Calculated properties

Compound; Symmetry; Case; Functional; Remark; Result; measured
PdNiGe; P4/nmm; biaxial ε_∥ = -0.75%, (110) plane; PET-OMAD-S (machine-learned potential); without LO-TO splitting; top zone-centre optical mode 301 cm⁻¹; -
TlInSeBr₆; I4̄; -; DFT (LDA); -; CBM effective mass 0.48 m0; -
K₂CdBr₂Cl₂; C2/m; biaxial ε_∥ = -2.25%, (001) plane; DFT (PBEsol); -; computed minimum direct band gap 3.505 eV; -
ordered Cd₀.₅Zn₀.₅Se₀.₅Te₀.₅; I2₁2₁2₁; P = 4 GPa; hybrid DFT (HSE06); -; lowest optical phonon frequency at Γ (imaginary shown as negative) 40.16 cm⁻¹; -
Nb₂Mn; I4/mcm; -; MACE-MPA-0 (machine-learned potential); -; lowest optical phonon frequency at Γ (imaginary shown as negative) 85.83 cm⁻¹; -
Tl₂ZnF₄; I4/mmm; cell parameters taken from K₂ZnF₄; HSE06+BSE; -; index of refraction n at a wavelength of 589 nm accounting for electron-hole attraction 2.184; -
BaMn2PbGe; Cmcm; -; PBEsol+DMFT; not the ground state; computed band-gap energy 0.00 eV; -
Fe5Pb; P-3m1; -; DFT (PBEsol); -; lowest optical phonon frequency at Γ (imaginary shown as negative) 123.9 cm⁻¹; -
InGa2Al2As5; Imm2; -; DFT (PBEsol); -; "polycrystalline longitudinal elastic wave velocity v_l 4.957 km/s; polycrystalline shear wave velocity 2.801 km/s; elastic-constant Debye temperature T_D 322.6 K"; -
ordered Ga₀.₅Al₀.₅N; Pmmn; P = 2 GPa; DFT (r2SCAN); without LO-TO splitting; top zone-centre optical mode 713 cm⁻¹; -
Zr₂VAl₃; R3̄m; +2.4% [0001] uniaxial strain, lateral dimensions fixed; DFT (r2SCAN); without LO-TO splitting; top zone-centre optical mode 454 cm⁻¹; -
K₂SnHfTe₂Se₂; P2/m; -; SevenNet-l3i5 (machine-learned potential); -; "G_VRH 13.97 GPa; VRH Young's modulus 35.84 GPa; highest Γ-point phonon frequency of the simulation cell 151.1 cm⁻¹; energy relative to the composition-weighted average of K₂SnHfSe₄ and K₂SnHfTe₄ in their P2/m forms 12.49 meV/atom; Poisson's ratio (Hill) 0.283; polycrystalline longitudinal elastic wave velocity v_l 3.009 km/s"; -
Mg2Pb4S3Se3; Cm; -; rev-vdW-DF2; -; computed band-gap energy 0.54 eV; -
BaCaNiSbO₆; F4̄3m; -; BLYP; doubtful: the cell and its end members may not have kept one structure; energy relative to the composition-weighted average of Ba₂NiSbO₆ and Ca₂NiSbO₆ in their Fm3̄m forms 21.95 meV/atom; -
Nb₃Fe₃Ni₃InGa₂; Imm2; -; DFT (r2SCAN); -; average distance d_avg from In to the 8 nearest atoms 2.672 Å; -
Cs₂Rb₄OTe₂; C2/m; -; LDA (VWN); -; CBM effective mass 0.24 m0; -
karrooite (MgTi2O5); Cmcm; -; DFT (LDA); -; formation energy from the elements -3.29 eV/atom; formation enthalpy = -2509.3 kJ/mol (298 K, solution calorimetry)
Hf₂CO; P4/mmm; -; r²SCAN-L; -; "density of states within about 0.2 eV of the Fermi energy 0.338 states/eV per atom; avg. Fermi velocity v_F 7.832 10⁵ m/s"; -
ordered AlAs₀.₈Sb₀.₂; I4̄; +0.8% uniaxial deformation along [001]; DFT (PBEsol); -; "E_strained − E_unstrained 0.312 meV/atom; stress along the uniaxial loading direction (positive for tension) 0.546 GPa"; -
MnP-type WP; Pnma; -; DFT (r2SCAN); -; maximum distance from P to its first-shell neighbors 2.808 Å; -
BaSrTiS₄; P2₁/m; -; EV93; -; CBM effective mass 2.04 m0; -
Au₇Rh; Fm3̄m; -; MS2; -; atomic volume 16.4 Å³/atom; -
ordered Sn₀.₅Ge₀.₅; P6̄m2; +1.5% uniaxial deformation along [0001]; DFT (r2SCAN); -; average lateral strain -0.218 %; -
calcite LuBO3; R-3c; -; DFT (LDA); -; atomic volume 10.9 Å³/atom; volume = 11.31 Å³/atom (diffraction)
LaAlH6; Fm-3m; -; AM05; -; formation energy from the elements -0.09 eV/atom; -
In₂AlP₂As; P3̄m1; -; DFT (r2SCAN); -; "density of states within about 0.2 eV of the Fermi energy 0.404 states/eV per atom; G_VRH 36.25 GPa; VRH Young's modulus 95.45 GPa; c11 136.2 GPa; c12 62.54 GPa; c13 62.45 GPa"; -
HfAuCu; P4/nmm; -; DFT (PBEsol); -; lowest optical phonon frequency at Γ (imaginary shown as negative) 76.64 cm⁻¹; -
BaPdGaSi₂; I4mm; -; WC; -; atomic volume 20.3 Å³/atom; -
Ti6PdPt; Pm-3; +2.25% biaxial strain in the (110) plane, other dimensions held; DFT (r2SCAN); -; "mean NN distance 2.597 Å; minimum first-shell distance around Pt 2.799 Å; maximum distance from Pt to its first-shell neighbors 2.880 Å"; -
TiN2O6F2; P-3; -; r²SCAN+D3(BJ); doubtful; m_h* (harmonic average over directions) 2.295 m0; -
InVO₄-III; -; -; DFT (LDA); -; atomic volume 13.2 Å³/atom; volume = 13.53 Å³/atom (diffraction)
YScNb2O8; I-4; -; r²SCAN+D3(BJ)-ATM; doubtful: it includes the strain energy of another functional's geometry; formation energy from the elements -3.41 eV/atom; -